Calculated properties

Formula & Space group & System & Theory & Remark & Result & expt. \\
\hline
Hf5In3 & P63/mcm & - & TM & - & DOS near E$_{F}$ (about ±0.4 eV) 0.831 states/eV per atom & - \\
Co2FeSi & Fm-3m & - & r²SCAN+rVV10 & - & DOS near E$_{F}$ (about ±0.4 eV) 0.308 states/eV per atom; degree of spin polarisation around E$_{F}$ -7.72 %; maximum local spin moment 3.126 μ_B & ordered moment = 2.6 μB (L2_1 full Heusler, for Fe, 300 K, XMCD at L2) \\
niobium telluride Nb$_{5}$Te$_{4}$ & No. 87 & Ta replacing Nb (TaNb) (12-fold site), sublattice concentration 1/15 & r²SCAN+SOC & - & DOS near E$_{F}$ (about ±0.4 eV) 0.601 states/eV per atom & - \\
Al$_{2}$Ir$_{2}$Mn$_{2}$VTa & No. 115 & neutral vanadium-on-Mn antisite, 32-site supercell & r2SCAN meta-GGA & - & DOS near E$_{F}$ (about ±0.4 eV) 0.201 states/eV per atom; degree of spin polarisation around E$_{F}$ -53.45 %; net μ$_{spin}$ per cell 2.128 μ_B; maximum local spin moment 1.850 μ_B & - \\
yttrium chromium oxide YCr$_{2}$O$_{6}$ & No. 162 & - & DFT-LDA & - & DOS near E$_{F}$ (about ±0.4 eV) 0.465 states/eV per atom; degree of spin polarisation around E$_{F}$ 98.79 %; maximum local spin moment 1.298 μ_B & - \\
Zr3V2C5 & C2/m & neutral Zr-on-V antisite, 30-atom cell & EV93 & - & DOS near E$_{F}$ (about ±0.4 eV) 0.372 states/eV per atom & - \\
La$_{3}$CSb & No. 194 & Pb replacing Sb (PbSb), sublattice concentration 1/6 & DFT (PBEsol) & - & DOS near E$_{F}$ (about ±0.4 eV) 0.794 states/eV per atom & - \\
W3MoRu12 & Pmm2 & - & optPBE-vdW & - & DOS near E$_{F}$ (about ±0.4 eV) 1.012 states/eV per atom & - \\
BaSrZn2SiSn & P3m1 & - & HSE06 hybrid DFT & - & DOS near E$_{F}$ (about ±0.4 eV) 0.223 states/eV per atom & - \\
intermetallic Nb$_{3}$WCr$_{8}$ & No. 156 & vanadium replacing Nb (next to 12 Cr, 3 Nb and 1 W), sublattice concentration 1/9 & DFT (PBEsol) & - & DOS near E$_{F}$ (about ±0.4 eV) 1.217 states/eV per atom & - \\
intermetallic Y$_{8}$GaAl$_{2}$ & No. 2 & neutral Y vacancy (VY) (next to 3 Al, 1 Ga and 7 Y), 33-site supercell & HSE06 hybrid DFT & - & DOS near E$_{F}$ (about ±0.4 eV) 0.769 states/eV per atom & - \\
intermetallic ScNi$_{2}$In & No. 225 & Ta replacing Sc (TaSc), sublattice concentration 1/8 & vdW-DF3-opt1 & - & DOS near E$_{F}$ (about ±0.4 eV) 0.662 states/eV per atom & - \\
hafnium titanium aluminum carbide HfTi$_{3}$Al$_{2}$C$_{2}$ & No. 156 & neutral C interstitial ($\mathrm{C_{i}}$), 32-site supercell & HSE06 hybrid DFT & - & DOS near E$_{F}$ (about ±0.4 eV) 0.317 states/eV per atom & - \\
1T-PtSe2 & P-3m1 & - & TASK & - & DOS near E$_{F}$ (about ±0.4 eV) 0.176 states/eV per atom & - \\
hafnium ruthenium silicide Hf$_{4}$Ru$_{7}$Si$_{6}$ & No. 229 & neutral Ru vacancy (VRu) (6-fold site), 34-site supercell & DFT (PBEsol) & - & DOS near E$_{F}$ (about ±0.4 eV) 0.699 states/eV per atom & - \\
Ba3Cu2Fe2O5Se2 & Fmmm & Zn substituting for Cu, 1 in 4 & r2SCAN meta-GGA & not the ground state & DOS near E$_{F}$ (about ±0.4 eV) 0.176 states/eV per atom; degree of spin polarisation around E$_{F}$ -77.05 %; net μ$_{spin}$ per cell 18.86 μ_B; maximum local spin moment 3.784 μ_B & - \\
Hf2ZnAl3 & R-3m & - & DFT (PBEsol) & - & DOS near E$_{F}$ (about ±0.4 eV) 0.446 states/eV per atom & - \\
intermetallic Mg$_{3}$ZnGa$_{4}$ & No. 2 & neutral Ga-on-Mg antisite (GaMg) (12-fold site), 32-site supercell & HSEsol & - & DOS near E$_{F}$ (about ±0.4 eV) 0.303 states/eV per atom & - \\
MAX-phase GaMo$_{2}$C & - & In replacing Mo (InMo), sublattice concentration 1/16 & HSEsol & - & DOS near E$_{F}$ (about ±0.4 eV) 0.430 states/eV per atom & - \\
intermetallic Mg$_{3}$HfTi$_{2}$Pd$_{6}$ & No. 65 & - & r²SCAN-L & - & DOS near E$_{F}$ (about ±0.4 eV) 0.842 states/eV per atom & - \\
intermetallic RuNiGaAl & No. 47 & Si replacing Al (SiAl), sublattice concentration 1/8 & rev-vdW-DF2 & - & DOS near E$_{F}$ (about ±0.4 eV) 0.366 states/eV per atom & - \\
intermetallic BaMg$_{7}$Al$_{5}$ & No. 8 & neutral Al interstitial ($\mathrm{Al_{i}}$), 26-site supercell & sX-LDA & - & DOS near E$_{F}$ (about ±0.4 eV) 0.374 states/eV per atom & - \\
ZrTiSe4 & P2/m & - & LAK & doubtful: the average over energy may be far from the value at the Fermi level itself, and can even change the other way & DOS near E$_{F}$ (about ±0.4 eV) 0.135 states/eV per atom & - \\
PdAuAg6 & P-6m2 & - & r²SCAN+SOC & - & DOS near E$_{F}$ (about ±0.4 eV) 0.273 states/eV per atom & - \\